Formula & Symmetry & Case & Theory & Result & measured \\
\hline
(100)-oriented Ra2Ga2Se5 surface & Pbca, no. 61 & - & r2SCAN+rVV10 & ionization potential 4.68 eV & - \\
KBa3TaO6 & R-3c & - & DFT-r2SCAN & calculated band gap Eg 3.99 eV & - \\
ZnF2 & Fm-3m & - & DFT-r2SCAN & average volume per atom 10.3 Å³/atom & ZnF2 (P42/mnm): volume 11.56 Å³/atom (diffraction) \\
(001)-oriented TaAu2 surface & Cmcm, no. 63 & - & DFT-r2SCAN & surface energy per unit area 1.16 J m-2 & - \\
Co7Ge2 & Cmcm & - & DFT-r2SCAN & bulk elastic modulus 189 GPa & - \\
Cu3Ga4Se8 & C2, no. 5 & - & r2SCAN+rVV10 & formation energy from the elements -0.56 eV atom⁻¹ & - \\
(12-31)-oriented CrFe2 surface & P-3m1, no. 164 & - & DFT-r2SCAN & surface energy per unit area 2.52 J m-2 & - \\
GdLu2H3O3 & Imm2, no. 44 & - & DFT-HSE06 & calculated smallest direct band-gap energy Eg,dir 4.91 eV; calculated energy gap including spin-orbit interaction 4.79 eV & - \\
Ac3FeAl2O9 & C2/m, no. 12 & - & r2SCAN+U & highest magnetic moment on any atom 3.95 Bohr magnetons; magnetization 0.00 T; energy advantage of parallel spin alignment over the best alternative arrangement -62 meV per magnetic atom & - \\
(001)-oriented Cu3Hg4Ga surface & P4/mmm, no. 123 & slab: large & learned potential, on a structure that it relaxed and DFT didn't & O adsorption energy from a machine-learned potential (geometry optimized with that potential, not DFT) 1.95 eV; MLIP adsorption energy of OOH at the MLIP-relaxed geometry, without DFT relaxation 4.23 eV; MLIP-predicted ΔE_O* − ΔE_OOH* on a structure relaxed with the MLIP only -2.29 eV & - \\
InAl4N5 & I-4, no. 82 & - & TASK & calculated Eg,dir^TASK − Eg,fund^TASK 0.00 eV & - \\
ZrNi8InGa6 & P4/mmm, no. 123 & - & r2SCAN+rVV10 & calculated density 8.92 g cm⁻³; formation energy ΔEcp relative to the most competing phases 61 meV per atom; crystal binding energy relative to isolated atoms 4.51 eV atom⁻¹; density of states at the Fermi energy 0.43 per eV per atom & - \\
GdO & P3m1, no. 156 & - & DFT-r2SCAN & shear modulus 34 GPa; Young's modulus E 90 GPa & - \\
Ti3AlGeSi4 & I41/amd & (110) surface & DFT-r2SCAN & surface energy per unit area 1.67 J m-2 & - \\
In2Nb5N6 & P-6m2, no. 187 & - & DFT-r2SCAN & shear modulus 76 GPa; Young's modulus E 197 GPa & - \\
BiZn2Ta3O12 & P-421m, no. 113 & compare: mixture & DFT-PBEsol & Eg (PBEsol) 1.30 eV & - \\